| formula | space group | theory | remark | result | expt. |
|---|---|---|---|---|---|
| trigonal BGa3In2Sb6 | P3m1 | PET-MAD-S 1.6 (machine-learned potential) | - | shear modulus (Hill average) 26.49 GPa; Young's modulus (Hill average) 67.31 GPa; elastic constant C11 83.13 GPa; elastic constant C12 29.00 GPa; elastic constant C13 27.84 GPa; elastic constant C33 107.0 GPa | - |
| A15 AlV3 | - | PET-OMAD-S (machine-learned potential) | doubtful: the cell is unstable against strain in DFT | shear modulus (Hill average) 27.40 GPa; Young's modulus (Hill average) 77.46 GPa; elastic constant C11 177.5 GPa; elastic constant C12 135.2 GPa; elastic constant C44 32.56 GPa; Poisson's ratio (Hill average) 0.413 | - |
| monoclinic Al4HfMgN6 | Cm | PET-OMAD-S (machine-learned potential) | - | shear modulus (Hill average) 86.44 GPa; Young's modulus (Hill average) 222.2 GPa; Poisson's ratio (Hill average) 0.285; longitudinal speed of sound in a polycrystal 7.761 km/s; transverse speed of sound in a polycrystal 4.254 km/s; elastic Debye temperature 626.7 K | - |
| monoclinic AlGaInP3 | Cm | SevenNet-0 (machine-learned potential) | - | shear modulus (Hill average) 31.30 GPa; Young's modulus (Hill average) 82.21 GPa; Poisson's ratio (Hill average) 0.313; Vickers hardness (empirical estimate) 4.726 GPa; longitudinal speed of sound in a polycrystal 5.545 km/s; transverse speed of sound in a polycrystal 2.891 km/s | - |
| Cd2SeTe | P3m1 | PBEsol | - | shear modulus (Hill average) 14.00 GPa; Young's modulus (Hill average) 38.09 GPa; elastic constant C11 65.14 GPa; elastic constant C12 37.88 GPa; elastic constant C13 32.00 GPa | - |
| B1 potassium iodide | - | SCAN | - | shear modulus (Hill average) 6.91 GPa; Young's modulus (Hill average) 17.70 GPa; elastic constant C11 33.05 GPa; elastic constant C12 3.55 GPa; elastic constant C44 3.93 GPa | shear modulus 6.21 GPa, Young's modulus 14 GPa, C11 27.71 GPa (NaCl type, single crystal, 298 K), C12 4.5 GPa (NaCl type, single crystal, 298 K), C44 3.69 GPa (rocksalt) |
| cubic Mg4O8SnZr | F-43m | PBEsol | - | shear modulus (Hill average) 63.40 GPa; Young's modulus (Hill average) 166.9 GPa; elastic constant C11 202.5 GPa; elastic constant C12 125.9 GPa; elastic constant C44 88.87 GPa | - |
| tetragonal ordered Sc0.5Al0.5N | P4/mmm | PBE | - | shear modulus (Hill average) 167.3 GPa; Young's modulus (Hill average) 397.4 GPa; elastic constant C11 462.9 GPa; elastic constant C12 44.92 GPa; elastic constant C13 131.1 GPa | - |
| tetragonal Li4MoO4 | I4/m | MACE-MPA-0 (machine-learned potential) | - | shear modulus (Hill average) 36.57 GPa; Young's modulus (Hill average) 95.81 GPa; elastic constant C11 135.4 GPa; elastic constant C12 64.66 GPa; elastic constant C13 61.92 GPa; elastic constant C33 112.0 GPa | - |
| Li2TaNbO6 | R-3 | PET-OMat-S (machine-learned potential) | - | shear modulus (Hill average) 96.04 GPa; Young's modulus (Hill average) 234.3 GPa; elastic constant C11 252.3 GPa; elastic constant C12 47.43 GPa; elastic constant C13 99.24 GPa; elastic constant C33 267.3 GPa | - |
| rock-salt tin monosulfide | Fm-3m | PBEsol | - | shear modulus (Hill average) 33.42 GPa; Young's modulus (Hill average) 84.95 GPa; elastic constant C11 155.7 GPa; elastic constant C12 14.82 GPa; elastic constant C44 19.23 GPa; Poisson's ratio (Hill average) 0.271 | SnS (Pnma): shear modulus 23.11 GPa (polycrystal, 97% dense, ultrasonic speeds), Young's modulus 39.6 GPa (ultrasonic pulse echo), Poisson's ratio 0.37 (ultrasonic pulse echo) |
| delta′-NbN | P63/mmc | PET-OMAD-S (machine-learned potential) | - | shear modulus (Hill average) 171.6 GPa; Young's modulus (Hill average) 430.9 GPa; elastic constant C11 504.8 GPa; elastic constant C12 194.7 GPa; elastic constant C13 178.5 GPa; elastic constant C33 534.9 GPa | NbN (phase not stated): shear modulus 156 GPa (isotropic average); NbN (ε, hexagonal, P63/mmc): Young's modulus 480 GPa |
| monoclinic Co3GePtSi3 | Pm | MACE-MPA-0 (machine-learned potential) | - | shear modulus (Hill average) 84.00 GPa; Young's modulus (Hill average) 217.8 GPa; Poisson's ratio (Hill average) 0.296; longitudinal speed of sound in a polycrystal 5.860 km/s; transverse speed of sound in a polycrystal 3.152 km/s; elastic Debye temperature 445.8 K | - |
| ZrNbCSi | R3m | MACE-MPA-0 (machine-learned potential) | - | shear modulus (Hill average) 61.30 GPa; Young's modulus (Hill average) 161.5 GPa; elastic constant C11 252.9 GPa; elastic constant C12 103.6 GPa; elastic constant C13 110.1 GPa; elastic constant C33 186.6 GPa | - |
| cubic potassium hexabromoselenate (K2SeBr6) | Fm-3m | PBEsol | - | shear modulus (Hill average) 7.33 GPa; Young's modulus (Hill average) 18.92 GPa; elastic constant C11 21.87 GPa; elastic constant C12 11.69 GPa; elastic constant C44 9.35 GPa | C11 23.2 GPa (Brillouin scattering / ultrasonics), C12 13.5 GPa (Brillouin scattering / ultrasonics), C44 9.3 GPa (Brillouin scattering / ultrasonics) |
| monoclinic PtSe4Zr | P2/m | rVV10 | - | shear modulus (Hill average) 18.84 GPa; Young's modulus (Hill average) 48.49 GPa; Poisson's ratio (Hill average) 0.287 | - |
| rhombohedral AsGaInN | R3m | PET-OMat-S (machine-learned potential) | - | shear modulus (Hill average) 15.17 GPa; Young's modulus (Hill average) 42.27 GPa; elastic constant C11 70.52 GPa; elastic constant C12 52.33 GPa; elastic constant C13 61.59 GPa; elastic constant C33 144.2 GPa | - |
| La4LiGaO8 | C2/m | SevenNet-0+D3(BJ) (machine-learned potential) | - | shear modulus (Hill average) 59.05 GPa; Young's modulus (Hill average) 150.5 GPa; Poisson's ratio (Hill average) 0.274; longitudinal speed of sound in a polycrystal 5.302 km/s; transverse speed of sound in a polycrystal 2.957 km/s; elastic Debye temperature 413.2 K | - |
| cubic O7TeZn4 | F-43m | SevenNet-l3i5 (machine-learned potential) | - | shear modulus (Hill average) 32.35 GPa; Young's modulus (Hill average) 89.39 GPa; elastic constant C11 148.0 GPa; elastic constant C12 114.6 GPa; elastic constant C44 50.28 GPa | - |
| trigonal Al2As3In | P3m1 | PBEsol | - | shear modulus (Hill average) 34.37 GPa; Young's modulus (Hill average) 87.87 GPa; elastic constant C11 118.2 GPa; elastic constant C12 42.97 GPa; elastic constant C13 36.06 GPa | - |
| Li7Mn4IrO12 | C2 | MACE-MPA-0 (machine-learned potential) | - | shear modulus (Hill average) 50.63 GPa; Young's modulus (Hill average) 131.4 GPa; Poisson's ratio (Hill average) 0.297; longitudinal speed of sound in a polycrystal 6.051 km/s; transverse speed of sound in a polycrystal 3.248 km/s; elastic Debye temperature 511.5 K | - |
| rhombohedral Ge2PbSn | R3m | MACE-MPA-0 (machine-learned potential) | - | shear modulus (Hill average) 14.41 GPa; Young's modulus (Hill average) 38.21 GPa; elastic constant C11 59.06 GPa; elastic constant C12 27.13 GPa; elastic constant C13 23.19 GPa; elastic constant C33 64.11 GPa | - |
| hexagonal AgCo | P-6m2 | MACE-MPA-0 (machine-learned potential) | - | shear modulus (Hill average) 47.20 GPa; Young's modulus (Hill average) 126.8 GPa; elastic constant C11 240.3 GPa; elastic constant C12 145.4 GPa; elastic constant C13 67.63 GPa; elastic constant C33 197.4 GPa | - |
| trigonal ordered In0.5Ga0.5Sb | P3m1 | PBEsol+D3(BJ) | doubtful | shear modulus (Hill average) 23.50 GPa; Young's modulus (Hill average) 61.12 GPa; elastic constant C11 83.54 GPa; elastic constant C12 39.26 GPa; elastic constant C13 27.46 GPa; elastic constant C33 104.3 GPa | - |
| Cs2AgInBr3Cl3 | Cmmm | PET-OMAD-S (machine-learned potential) | - | shear modulus (Hill average) 10.47 GPa; Young's modulus (Hill average) 27.24 GPa; highest zone-centre vibration of the computed cell 296.5 cm⁻¹; energy relative to the Fmm2 order 41.82 meV/atom; Poisson's ratio (Hill average) 0.300; longitudinal speed of sound in a polycrystal 2.858 km/s | - |
| monoclinic IrMn2Pd | C2/m | MACE-MPA-0 (machine-learned potential) | - | shear modulus (Hill average) 56.46 GPa; Young's modulus (Hill average) 146.2 GPa; Poisson's ratio (Hill average) 0.295; longitudinal speed of sound in a polycrystal 4.075 km/s; transverse speed of sound in a polycrystal 2.199 km/s; elastic Debye temperature 299.5 K | - |
| orthorhombic BiCuTe2 | Pnma | MACE-MPA-0 (machine-learned potential) | - | shear modulus (Hill average) 12.93 GPa; Young's modulus (Hill average) 34.81 GPa; Poisson's ratio (Hill average) 0.346; longitudinal speed of sound in a polycrystal 2.767 km/s; transverse speed of sound in a polycrystal 1.343 km/s; elastic Debye temperature 143.7 K | - |
| orthorhombic HfO6Zr2 | Immm | PBE | - | shear modulus (Hill average) 105.9 GPa; Young's modulus (Hill average) 276.9 GPa; Poisson's ratio (Hill average) 0.307; longitudinal speed of sound in a polycrystal 7.086 km/s; transverse speed of sound in a polycrystal 3.737 km/s | - |
| HfSiO | P4/nmm | PBE+D3(BJ) | - | shear modulus (Hill average) 119.4 GPa; Young's modulus (Hill average) 295.8 GPa; elastic constant C11 328.2 GPa; elastic constant C12 116.7 GPa; elastic constant C13 89.44 GPa; elastic constant C33 462.3 GPa | - |
| tetragonal BIn2N4Y | I4/mmm | PET-OMAD-S (machine-learned potential) | - | shear modulus (Hill average) 54.37 GPa; Young's modulus (Hill average) 144.4 GPa; elastic constant C11 170.3 GPa; elastic constant C12 54.58 GPa; elastic constant C13 139.1 GPa; elastic constant C33 519.6 GPa | - |
| zinc-blende aluminum phosphide | - | GFN1-xTB (tight binding) | - | shear modulus (Hill average) 37.84 GPa; Young's modulus (Hill average) 96.33 GPa; elastic constant C11 103.8 GPa; elastic constant C12 54.11 GPa; elastic constant C44 50.16 GPa; Poisson's ratio (Hill average) 0.273 | - |
| hexagonal Ag4In6Rb | P-6m2 | SevenNet-l3i5 (machine-learned potential) | - | shear modulus (Hill average) 7.29 GPa; Young's modulus (Hill average) 20.56 GPa; elastic constant C11 45.68 GPa; elastic constant C12 33.53 GPa; elastic constant C13 33.81 GPa; elastic constant C33 48.33 GPa | - |